Al2 S1 Se2 (space group Imm2) by DFT-PBEsol (remark: doubtful: two programs disagree under PBEsol) => average volume per atom 24 Å^3/atom
ThCr2Si2-type SrCo2Si2 (space group I4/mmm) by DFT-PBEsol => average volume per atom 16 Å^3/atom
spinel CdRh2O4 by DFT-r2SCAN => average volume per atom 12 Å^3/atom
luzonite (Cu3AsS4), +1% uniaxial deformation along [100] by MACE-MPA-0 (machine-learned potential) => average volume per atom 19 Å^3/atom [expt.: unstrained Cu3AsS4 (Pmn21): volume = 18.37 Å³/atom (diffraction)]
InAlSe3 (space group Cc) by r2SCAN+SOC => average volume per atom 28 Å^3/atom
Cu1 Zn2 Zr3 (space group P4/mmm) by DFT-PBEsol => average volume per atom 17 Å^3/atom
Pt1 S2 Se2 Ti1 (space group P-3m1), P = 1.5 GPa by HSE06+D3(BJ) => average volume per atom 18 Å^3/atom
Au1 Cs1 F6 (space group R-3m), (0001) plane strained biaxially by -0.5% by PBEsol+D3(BJ) => average volume per atom 18 Å^3/atom
K1 Sc1 Te2 (space group P-3m1) by DFT-r2SCAN => average volume per atom 33 Å^3/atom
Fe1 Ni1 Pt2 (space group P4/mmm), (001) plane strained biaxially by -0.5% by DFT-HSE06 => average volume per atom 14 Å^3/atom
Si3 Sn1 (space group R-3m), (0001) plane strained biaxially by +1.5% by HSE12s => average volume per atom 24 Å^3/atom
Hf2 Ni1 S4 (space group Cm) by DFT-PBEsol => average volume per atom 18 Å^3/atom
Ag1 Cu1 Ti4 (space group P4/mmm) by DFT-PBEsol => average volume per atom 16 Å^3/atom
Cd2 S1 Te1 (space group P3m1) by PBEsol+D3(BJ) => average volume per atom 28 Å^3/atom
TiCoAgCu (space group P4mm), at 2 GPa by OFR2 => average volume per atom 13 Å^3/atom
O3 Sr1 Ta1 (space group P4/mbm) by DFT-HSE06 => average volume per atom 13 Å^3/atom
Cr1 Mg1 O4 (space group P21/c) by r2SCANh+SOC => average volume per atom 24 Å^3/atom [expt.: Cr1 Mg1 O4 (Cmcm): volume = 11.78 Å³/atom (diffraction)]
Al3 Ge2 Pd1 Sr3 (space group P-62m) by DFT-r2SCAN => average volume per atom 23 Å^3/atom
Ge1 Hg1 Ru3 Si1 (space group I4/mmm) by BEEF-vdW => average volume per atom 15 Å^3/atom
Ga2 N3 Sc1 (space group Immm) by TM => average volume per atom 10 Å^3/atom
Cu1 Fe1 Pd2 (space group P4/mmm), +1.5% uniaxial deformation along [001] by EAM (force field) => average volume per atom 13 Å^3/atom
Nb2 Rh1 V1 (space group P4/mmm) by SG4 => average volume per atom 15 Å^3/atom
O6 Pb1 Sn1 Ti2 (space group Amm2), (001) plane strained biaxially by +2.4% by mBEEF (remark: doubtful: it relaxed to a cell whose proportions differ from the given one's by over 8%) => average volume per atom 14 Å^3/atom
Cr2 In1 S3 Sc6 (space group C2/m) by MACE-MPA-0 (machine-learned potential) (remark: not the ground state) => average volume per atom 20 Å^3/atom